Computed values

rev-vdW-DF2 gives β-Hg2MoO4 (+2.4% strain applied along the [001] axis) a computed bandgap energy of 1.81 eV.

PBE gives LiH (Fm-3m) (-3% uniaxial strain along [110]) a lowest ω_opt(Γ) (< 0 if imaginary) of 545.6 cm^-1.

PBE predicts that triclinic In2Al2SbPAs2 (P1) (P1 configuration, 67% heteroatomic pairs) has an orientationally averaged effective hole mass (harmonic average) of 0.406 m₀ and a total-energy difference E − E(ordered Pm) of -1.799 meV atom⁻¹.

PBEsol gives a two-dimensional (2D) nanosheet of Ti2Sn2S7Se (uniaxial Δa/a0 = +0.8%, with a the shortest lattice vector) a unit-cell parameter a of 6.317 Å, a b-axis length of 6.953 Å, an average nearest-neighbor distance of 2.458 Å, a geometric thickness (center to center of the outermost atoms) of 3.025 Å, a minimum first-shell coordination distance d_min of Ti of 2.373 Å and a distance from titanium to the furthest atom in its first coordination sphere of 2.630 Å.

r2SCAN gives trigonal Li5In4 (P-3m1) (+0.8% strain applied along the [11-20] axis) (remark: doubtful: the cell may not be fully relaxed) an average nearest-neighbor distance of 2.875 Å and a minimum first-shell coordination distance d_min of In of 2.836 Å.

PBEsol gives orthorhombic In2GaSb2As (Imm2) (remark: without LO-TO splitting) a maximum zone-center phonon frequency (no LO-TO splitting) of 217 cm^-1.

MACE-MPA-0 (machine-learned potential) gives PdSe (Fm-3m) a formation enthalpy of -0.22 eV/atom.

PBEsol gives monoclinic MgPb4S3Se2 (Cm) (+1.5% [001]/[010] shear strain) an effective mass of electrons of 0.21 m₀.

r2SCAN predicts that tetragonal AgAuSn (I4/mmm) (-1.5% strain applied along the [110] axis) has a near-Fermi-level density of states (DOS, window half-width ≈ 0.2 eV) of 0.330 states/eV per atom.

LDA gives trigonal PbSbAsO6 (P-31c) (-1.2% (0001) biaxial strain) a mean atomic volume of 13.2 Å3/atom.

PBEsol predicts that tetragonal Na2SrSnS4 (I-42m) has a formation enthalpy of -1.16 eV/atom.

PBEsol gives rhombohedral ZrTiN2 (R-3m) (+1.6% (0001) biaxial strain) a near-Fermi-level density of states (DOS, window half-width ≈ 0.2 eV) of 0.394 states/eV per atom, a strain-induced change in total energy of 7.674 meV atom⁻¹ and a mean biaxial stress (tension positive) of 7.244 GPa.

r²SCAN+rVV10 gives WMoS2Te2 (P-6m2) (+1.5% shear strain between [11-20] and [0001]) (remark: without LO-TO splitting) a maximum zone-center phonon frequency (no LO-TO splitting) of 413 cm^-1.

PBE+U gives orthorhombic Gd2AuP2As (Pnma) a mean atomic volume of 21.7 Å3/atom.

optB88-vdW predicts that hexagonal Li2SrHfGe2 (P-62m) (-3.6% strain applied along the [11-20] axis) has a computed bandgap energy of 0.00 eV.

PBE predicts that orthorhombic Hg3SnSe2Te2 (Pmmm) (remark: doubtful: it includes the strain energy of another functional's geometry) has a formation enthalpy of -0.17 eV/atom.

PBE predicts that monoclinic HfZr3O8 (Pm) has an effective mass of electrons of 1.77 m₀.

AM05 predicts that hexagonal GeTe (P63mc) (remark: doubtful: it includes the strain energy of another functional's geometry) has a total energy with respect to the R3m structure of 138.1 meV atom⁻¹.

SCAN gives rhombohedral PtNi (R-3m) (in the PtCu lattice) a net magnetic moment μ of 0.59 Bohr magnetons per atom. Measurements on unstrained Ni0.5Pt0.5 (alloy, Fm-3m) find a saturation moment per atom of 0.22 μB (average moment per atom).

r2SCAN predicts that Ru3Rh (Pm-3m) (+3% biaxial strain in the (110) plane) has a near-Fermi-level density of states (DOS, window half-width ≈ 0.2 eV) of 1.011 states/eV per atom, a ⟨vF⟩ of 5.919 10⁵ m/s, a strain-induced change in total energy of 49.09 meV atom⁻¹ and a mean biaxial stress (tension positive) of 18.23 GPa.

PET-OMat-S (machine-learned potential) predicts that Co3PtSi4 (R3) has a formation enthalpy of -0.52 eV/atom.

PBEsol gives cubic LiAgGa2 (Fm-3m) (in the LiPdGa2 lattice) (remark: without LO-TO splitting) a maximum zone-center phonon frequency (no LO-TO splitting) of 352 cm^-1.

PET-OMat-S+D3(BJ) (machine-learned potential) predicts that LuTaO4 (R-3m) has a B0 of 241 GPa.

rev-vdW-DF2 predicts that tetragonal AuBr (P42/ncm) (+0.8% (001) biaxial strain) has a computed bandgap energy of 1.24 eV.